According to HSE06 hybrid DFT, MnS (P42/mnm) (at 7.5 GPa) has a computed energy band gap of 2.02 eV. At the B1WC level, PbC$_{2}$O$_{4}$ (C2/c) (on the lattice of SnC2O4) shows a computed energy band gap of 4.23 eV. At the BEEF-vdW level, scheelite-type CaMoO$_{4}$ (-0.8% biaxial strain in the (100) plane) shows a computed energy band gap of 3.37 eV. In experiments on unstrained CaMoO4 (tetragonal scheelite, I41/a), the band gap is 4.5 eV (single crystal, optical absorption). At the DFT-LDA level, BiS (P$\bar{3}$m1) (+1.2% shear strain between [1-100] and [0001]) shows a computed energy band gap of 0.00 eV.